DFT results

At the rev-vdW-DF2 level, orthorhombic GeS in Pnma ((100) plane strained biaxially by -2.4%) shows a lattice constant a of 10.65 Å, a lattice constant b of 3.596 Å, a lattice constant c of 4.175 Å, a density of 4.348 g/cm³, a mean distance to the nearest neighbour of 2.443 Å and a shortest distance from Ge to its first shell of neighbours of 2.443 Å. In experiments on GeS (orthorhombic layered, Pnma), a = 10.494, b = 3.642, c = 4.305 Å (single crystal, 300 K, single-crystal XRD, on the paper's own axes). In experiments on unstrained GeS (orthorhombic, B16 type, Pnma), the density is 4.2 g/cm³.

According to r²SCAN, Cu2Sb3Sn in Amm2 (pressurized to 1.5 GPa) (remark: doubtful) has a lattice constant a of 5.217 Å, a lattice constant b of 3.271 Å, a density of 7.509 g/cm³ and a mean distance from the Sb site to its first shell of neighbours of 3.200 Å.